Simulation summary

B1 O3 Y1 (space group R-3c, no. 167), temperature: 300, grain: 20 | Boltzmann equation in PET-MAD, on a structure that the potential relaxed and DFT didn't | mean lattice thermal conductivity κ_L at 300 K (BTE, machine learning potential): 6.88 W/m·K | lattice contribution to the thermal conductivity at 300 K, maximum over all directions (Boltzmann transport, machine-learnt potential): 7.27 W/m·K | κ_L along the lowest-κ direction at 300 K (MLIP, BTE): 6.69 W/m·K | κ_L,max/κ_L,min at 300 K (MLIP, BTE): 1.09 | orientation-averaged phonon thermal conductivity at 300 K excluding phonon-isotope scattering (BTE with MLIP force constants): 6.96 W/m·K | mean relative phonon linewidth at 300 K (BTE, machine-learning potential): 1.9 %
ordered Hg0.2Zn0.8O (space group C2/c, no. 15), temperature: 300 | Boltzmann equation in PET-MAD, on a structure that the potential relaxed and DFT didn't | mean lattice thermal conductivity κ_L at 300 K (BTE, machine learning potential): 10.19 W/m·K | lattice contribution to the thermal conductivity at 300 K, maximum over all directions (Boltzmann transport, machine-learnt potential): 12.52 W/m·K | κ_L along the lowest-κ direction at 300 K (MLIP, BTE): 6.41 W/m·K | κ_L,max/κ_L,min at 300 K (MLIP, BTE): 1.95 | orientation-averaged phonon thermal conductivity at 300 K excluding phonon-isotope scattering (BTE with MLIP force constants): 10.64 W/m·K | mean relative phonon linewidth at 300 K (BTE, machine-learning potential): 1.0 %
Ba1 Cl1 I1 (space group Pnma, no. 62), temperature: 300 | Boltzmann equation in PET-MAD, on a structure that the potential relaxed and DFT didn't | mean lattice thermal conductivity κ_L at 300 K (BTE, machine learning potential): 1.17 W/m·K | lattice contribution to the thermal conductivity at 300 K, maximum over all directions (Boltzmann transport, machine-learnt potential): 1.19 W/m·K | κ_L along the lowest-κ direction at 300 K (MLIP, BTE): 1.14 W/m·K | κ_L,max/κ_L,min at 300 K (MLIP, BTE): 1.04 | orientation-averaged phonon thermal conductivity at 300 K excluding phonon-isotope scattering (BTE with MLIP force constants): 1.17 W/m·K | mean relative phonon linewidth at 300 K (BTE, machine-learning potential): 3.0 %
Ca3 O4 Pd1 (space group C2/m, no. 12), temperature: 300 | Boltzmann equation in PET-MAD, on a structure that the potential relaxed and DFT didn't | mean lattice thermal conductivity κ_L at 300 K (BTE, machine learning potential): 11.15 W/m·K | lattice contribution to the thermal conductivity at 300 K, maximum over all directions (Boltzmann transport, machine-learnt potential): 20.95 W/m·K | κ_L along the lowest-κ direction at 300 K (MLIP, BTE): 5.17 W/m·K | κ_L,max/κ_L,min at 300 K (MLIP, BTE): 4.05 | orientation-averaged phonon thermal conductivity at 300 K excluding phonon-isotope scattering (BTE with MLIP force constants): 11.44 W/m·K | mean relative phonon linewidth at 300 K (BTE, machine-learning potential): 1.4 %
Ca1 I2 (space group C2/c, no. 15), temperature: 300 | Boltzmann equation in PET-MAD, on a structure that the potential relaxed and DFT didn't | mean lattice thermal conductivity κ_L at 300 K (BTE, machine learning potential): 0.67 W/m·K | lattice contribution to the thermal conductivity at 300 K, maximum over all directions (Boltzmann transport, machine-learnt potential): 0.94 W/m·K | κ_L along the lowest-κ direction at 300 K (MLIP, BTE): 0.44 W/m·K | κ_L,max/κ_L,min at 300 K (MLIP, BTE): 2.16 | orientation-averaged phonon thermal conductivity at 300 K excluding phonon-isotope scattering (BTE with MLIP force constants): 0.67 W/m·K | mean relative phonon linewidth at 300 K (BTE, machine-learning potential): 3.3 %
S4 Sc2 Sr1 (space group P2/m, no. 10), temperature: 300 | Boltzmann equation in PET-MAD, on a structure that the potential relaxed and DFT didn't | mean lattice thermal conductivity κ_L at 300 K (BTE, machine learning potential): 5.07 W/m·K | lattice contribution to the thermal conductivity at 300 K, maximum over all directions (Boltzmann transport, machine-learnt potential): 6.60 W/m·K | κ_L along the lowest-κ direction at 300 K (MLIP, BTE): 3.44 W/m·K | κ_L,max/κ_L,min at 300 K (MLIP, BTE): 1.92 | orientation-averaged phonon thermal conductivity at 300 K excluding phonon-isotope scattering (BTE with MLIP force constants): 5.09 W/m·K | mean relative phonon linewidth at 300 K (BTE, machine-learning potential): 1.5 %
AlTaO4 (space group I41md), temperature: 300 | Boltzmann equation in PET-MAD, on a structure that the potential relaxed and DFT didn't | mean lattice thermal conductivity κ_L at 300 K (BTE, machine learning potential): 10.40 W/m·K | lattice contribution to the thermal conductivity at 300 K, maximum over all directions (Boltzmann transport, machine-learnt potential): 13.15 W/m·K | κ_L along the lowest-κ direction at 300 K (MLIP, BTE): 9.03 W/m·K | κ_L,max/κ_L,min at 300 K (MLIP, BTE): 1.46 | orientation-averaged phonon thermal conductivity at 300 K excluding phonon-isotope scattering (BTE with MLIP force constants): 10.41 W/m·K | mean relative phonon linewidth at 300 K (BTE, machine-learning potential): 1.9 %; vs lab value: AlTaO4 (C2/m): thermal conductivity 3.9 W/(m K) (polycrystal, 94.5% dense, 298 K, laser flash with DSC heat capacity)
CuGaGe2P4 (space group I-42m), temperature: 300 | Boltzmann equation in PET-MAD, on a structure that the potential relaxed and DFT didn't | mean lattice thermal conductivity κ_L at 300 K (BTE, machine learning potential): 38.59 W/m·K | lattice contribution to the thermal conductivity at 300 K, maximum over all directions (Boltzmann transport, machine-learnt potential): 39.32 W/m·K | κ_L along the lowest-κ direction at 300 K (MLIP, BTE): 37.13 W/m·K | κ_L,max/κ_L,min at 300 K (MLIP, BTE): 1.06 | orientation-averaged phonon thermal conductivity at 300 K excluding phonon-isotope scattering (BTE with MLIP force constants): 40.83 W/m·K | mean relative phonon linewidth at 300 K (BTE, machine-learning potential): 0.9 %
Ag1 Co1 O2 (space group P63/mmc, no. 194), temperature: 300 | Boltzmann equation in PET-MAD, on a structure that the potential relaxed and DFT didn't | mean lattice thermal conductivity κ_L at 300 K (BTE, machine learning potential): 75.17 W/m·K | lattice contribution to the thermal conductivity at 300 K, maximum over all directions (Boltzmann transport, machine-learnt potential): 94.18 W/m·K | κ_L along the lowest-κ direction at 300 K (MLIP, BTE): 37.14 W/m·K | κ_L,max/κ_L,min at 300 K (MLIP, BTE): 2.54 | orientation-averaged phonon thermal conductivity at 300 K excluding phonon-isotope scattering (BTE with MLIP force constants): 76.53 W/m·K | mean relative phonon linewidth at 300 K (BTE, machine-learning potential): 0.4 %
Hg1 O6 Sn2 Sr1 (space group Pmc21, no. 26), temperature: 300 | Boltzmann equation in PET-MAD, on a structure that the potential relaxed and DFT didn't | mean lattice thermal conductivity κ_L at 300 K (BTE, machine learning potential): 2.41 W/m·K | lattice contribution to the thermal conductivity at 300 K, maximum over all directions (Boltzmann transport, machine-learnt potential): 2.56 W/m·K | κ_L along the lowest-κ direction at 300 K (MLIP, BTE): 2.23 W/m·K | κ_L,max/κ_L,min at 300 K (MLIP, BTE): 1.15 | orientation-averaged phonon thermal conductivity at 300 K excluding phonon-isotope scattering (BTE with MLIP force constants): 2.42 W/m·K | mean relative phonon linewidth at 300 K (BTE, machine-learning potential): 3.3 %
LiCu2TaS4 (space group P-42m), temperature: 300 | Boltzmann equation in PET-MAD, on a structure that the potential relaxed and DFT didn't | mean lattice thermal conductivity κ_L at 300 K (BTE, machine learning potential): 4.87 W/m·K | lattice contribution to the thermal conductivity at 300 K, maximum over all directions (Boltzmann transport, machine-learnt potential): 6.38 W/m·K | κ_L along the lowest-κ direction at 300 K (MLIP, BTE): 1.84 W/m·K | κ_L,max/κ_L,min at 300 K (MLIP, BTE): 3.47 | orientation-averaged phonon thermal conductivity at 300 K excluding phonon-isotope scattering (BTE with MLIP force constants): 4.89 W/m·K | mean relative phonon linewidth at 300 K (BTE, machine-learning potential): 3.7 %
Ag2 O6 Sb1 Ta1 (space group R-3, no. 148), temperature: 300 | Boltzmann equation in PET-MAD, on a structure that the potential relaxed and DFT didn't | mean lattice thermal conductivity κ_L at 300 K (BTE, machine learning potential): 7.76 W/m·K | lattice contribution to the thermal conductivity at 300 K, maximum over all directions (Boltzmann transport, machine-learnt potential): 8.08 W/m·K | κ_L along the lowest-κ direction at 300 K (MLIP, BTE): 7.59 W/m·K | κ_L,max/κ_L,min at 300 K (MLIP, BTE): 1.06 | orientation-averaged phonon thermal conductivity at 300 K excluding phonon-isotope scattering (BTE with MLIP force constants): 7.78 W/m·K | mean relative phonon linewidth at 300 K (BTE, machine-learning potential): 2.3 %
Ba1 Bi1 Rb1 (space group Pnma, no. 62), temperature: 300 | Boltzmann equation in PET-MAD, on a structure that the potential relaxed and DFT didn't | mean lattice thermal conductivity κ_L at 300 K (BTE, machine learning potential): 0.66 W/m·K | lattice contribution to the thermal conductivity at 300 K, maximum over all directions (Boltzmann transport, machine-learnt potential): 0.74 W/m·K | κ_L along the lowest-κ direction at 300 K (MLIP, BTE): 0.53 W/m·K | κ_L,max/κ_L,min at 300 K (MLIP, BTE): 1.41 | orientation-averaged phonon thermal conductivity at 300 K excluding phonon-isotope scattering (BTE with MLIP force constants): 0.66 W/m·K | mean relative phonon linewidth at 300 K (BTE, machine-learning potential): 2.1 %
Ge1 Hg2 O4 (space group Fddd, no. 70), temperature: 300 | Boltzmann equation in PET-MAD, on a structure that the potential relaxed and DFT didn't | mean lattice thermal conductivity κ_L at 300 K (BTE, machine learning potential): 3.02 W/m·K | lattice contribution to the thermal conductivity at 300 K, maximum over all directions (Boltzmann transport, machine-learnt potential): 4.83 W/m·K | κ_L,max/κ_L,min at 300 K (MLIP, BTE): 3.74 | orientation-averaged phonon thermal conductivity at 300 K excluding phonon-isotope scattering (BTE with MLIP force constants): 3.03 W/m·K | mean relative phonon linewidth at 300 K (BTE, machine-learning potential): 3.2 % | MLIP-BTE fraction of phonon thermal conductivity arising from intermode tunneling at 300 K: 9 %
Cd1 K4 P2 (space group R-3m, no. 166), temperature: 300 | Boltzmann equation in PET-MAD, on a structure that the potential relaxed and DFT didn't | mean lattice thermal conductivity κ_L at 300 K (BTE, machine learning potential): 1.19 W/m·K | lattice contribution to the thermal conductivity at 300 K, maximum over all directions (Boltzmann transport, machine-learnt potential): 1.21 W/m·K | κ_L along the lowest-κ direction at 300 K (MLIP, BTE): 1.17 W/m·K | κ_L,max/κ_L,min at 300 K (MLIP, BTE): 1.03 | orientation-averaged phonon thermal conductivity at 300 K excluding phonon-isotope scattering (BTE with MLIP force constants): 1.20 W/m·K | mean relative phonon linewidth at 300 K (BTE, machine-learning potential): 4.7 %
Ca2 Ni3 O8 (space group C2/m, no. 12), temperature: 300 | Boltzmann equation in PET-MAD, on a structure that the potential relaxed and DFT didn't | mean lattice thermal conductivity κ_L at 300 K (BTE, machine learning potential): 15.18 W/m·K | lattice contribution to the thermal conductivity at 300 K, maximum over all directions (Boltzmann transport, machine-learnt potential): 18.05 W/m·K | κ_L along the lowest-κ direction at 300 K (MLIP, BTE): 11.36 W/m·K | κ_L,max/κ_L,min at 300 K (MLIP, BTE): 1.59 | orientation-averaged phonon thermal conductivity at 300 K excluding phonon-isotope scattering (BTE with MLIP force constants): 15.46 W/m·K | mean relative phonon linewidth at 300 K (BTE, machine-learning potential): 0.8 %
La2CoAlO6 (space group R-3), temperature: 300 | Boltzmann equation in PET-MAD, on a structure that the potential relaxed and DFT didn't | mean lattice thermal conductivity κ_L at 300 K (BTE, machine learning potential): 5.15 W/m·K | lattice contribution to the thermal conductivity at 300 K, maximum over all directions (Boltzmann transport, machine-learnt potential): 6.13 W/m·K | κ_L along the lowest-κ direction at 300 K (MLIP, BTE): 4.65 W/m·K | κ_L,max/κ_L,min at 300 K (MLIP, BTE): 1.32 | orientation-averaged phonon thermal conductivity at 300 K excluding phonon-isotope scattering (BTE with MLIP force constants): 5.15 W/m·K | mean relative phonon linewidth at 300 K (BTE, machine-learning potential): 2.5 %
RbCuTeO3 (space group P21/m), temperature: 300 | Boltzmann equation in PET-MAD, on a structure that the potential relaxed and DFT didn't | mean lattice thermal conductivity κ_L at 300 K (BTE, machine learning potential): 0.73 W/m·K | lattice contribution to the thermal conductivity at 300 K, maximum over all directions (Boltzmann transport, machine-learnt potential): 0.98 W/m·K | κ_L along the lowest-κ direction at 300 K (MLIP, BTE): 0.49 W/m·K | κ_L,max/κ_L,min at 300 K (MLIP, BTE): 2.01 | orientation-averaged phonon thermal conductivity at 300 K excluding phonon-isotope scattering (BTE with MLIP force constants): 0.74 W/m·K | mean relative phonon linewidth at 300 K (BTE, machine-learning potential): 5.4 %
RbY2CuO4 (space group R-3m), temperature: 300 | Boltzmann equation in PET-MAD, on a structure that the potential relaxed and DFT didn't | mean lattice thermal conductivity κ_L at 300 K (BTE, machine learning potential): 5.02 W/m·K | lattice contribution to the thermal conductivity at 300 K, maximum over all directions (Boltzmann transport, machine-learnt potential): 6.21 W/m·K | κ_L along the lowest-κ direction at 300 K (MLIP, BTE): 2.64 W/m·K | κ_L,max/κ_L,min at 300 K (MLIP, BTE): 2.35 | orientation-averaged phonon thermal conductivity at 300 K excluding phonon-isotope scattering (BTE with MLIP force constants): 5.05 W/m·K | mean relative phonon linewidth at 300 K (BTE, machine-learning potential): 2.9 %
Ge1 Ni1 Th1 (space group F-43m, no. 216), temperature: 300 | Boltzmann equation in PET-OMat (on a structure that the potential relaxed and DFT didn't) | mean lattice thermal conductivity κ_L at 300 K (BTE, machine learning potential): 2.80 W/m·K | lattice contribution to the thermal conductivity at 300 K, maximum over all directions (Boltzmann transport, machine-learnt potential): 2.80 W/m·K | κ_L along the lowest-κ direction at 300 K (MLIP, BTE): 2.80 W/m·K | κ_L,max/κ_L,min at 300 K (MLIP, BTE): 1.00 | orientation-averaged phonon thermal conductivity at 300 K excluding phonon-isotope scattering (BTE with MLIP force constants): 2.90 W/m·K | mean relative phonon linewidth at 300 K (BTE, machine-learning potential): 2.8 %
Li2ZnTiO4 (space group I-4), temperature: 300 | Boltzmann equation in PET-MAD, on a structure that the potential relaxed and DFT didn't | mean lattice thermal conductivity κ_L at 300 K (BTE, machine learning potential): 11.85 W/m·K | lattice contribution to the thermal conductivity at 300 K, maximum over all directions (Boltzmann transport, machine-learnt potential): 12.91 W/m·K | κ_L along the lowest-κ direction at 300 K (MLIP, BTE): 11.33 W/m·K | κ_L,max/κ_L,min at 300 K (MLIP, BTE): 1.14 | orientation-averaged phonon thermal conductivity at 300 K excluding phonon-isotope scattering (BTE with MLIP force constants): 12.34 W/m·K | mean relative phonon linewidth at 300 K (BTE, machine-learning potential): 1.2 %
Rb2NaMg3Bi3 (space group P-6), temperature: 300 | Boltzmann equation in PET-MAD, on a structure that the potential relaxed and DFT didn't | mean lattice thermal conductivity κ_L at 300 K (BTE, machine learning potential): 0.93 W/m·K | lattice contribution to the thermal conductivity at 300 K, maximum over all directions (Boltzmann transport, machine-learnt potential): 1.75 W/m·K | κ_L along the lowest-κ direction at 300 K (MLIP, BTE): 0.53 W/m·K | κ_L,max/κ_L,min at 300 K (MLIP, BTE): 3.33 | orientation-averaged phonon thermal conductivity at 300 K excluding phonon-isotope scattering (BTE with MLIP force constants): 0.94 W/m·K | mean relative phonon linewidth at 300 K (BTE, machine-learning potential): 2.2 %
O6 S1 Y2 (space group C2/c, no. 15), temperature: 300 | Boltzmann equation in PET-MAD, on a structure that the potential relaxed and DFT didn't | mean lattice thermal conductivity κ_L at 300 K (BTE, machine learning potential): 4.16 W/m·K | lattice contribution to the thermal conductivity at 300 K, maximum over all directions (Boltzmann transport, machine-learnt potential): 5.28 W/m·K | κ_L along the lowest-κ direction at 300 K (MLIP, BTE): 2.76 W/m·K | κ_L,max/κ_L,min at 300 K (MLIP, BTE): 1.91 | orientation-averaged phonon thermal conductivity at 300 K excluding phonon-isotope scattering (BTE with MLIP force constants): 4.19 W/m·K | mean relative phonon linewidth at 300 K (BTE, machine-learning potential): 1.8 %
Hg2Pt3O8 (space group R-3m), temperature: 300 | Boltzmann equation in PET-MAD, on a structure that the potential relaxed and DFT didn't | mean lattice thermal conductivity κ_L at 300 K (BTE, machine learning potential): 8.71 W/m·K | lattice contribution to the thermal conductivity at 300 K, maximum over all directions (Boltzmann transport, machine-learnt potential): 10.88 W/m·K | κ_L along the lowest-κ direction at 300 K (MLIP, BTE): 4.36 W/m·K | κ_L,max/κ_L,min at 300 K (MLIP, BTE): 2.49 | orientation-averaged phonon thermal conductivity at 300 K excluding phonon-isotope scattering (BTE with MLIP force constants): 8.77 W/m·K | mean relative phonon linewidth at 300 K (BTE, machine-learning potential): 0.9 %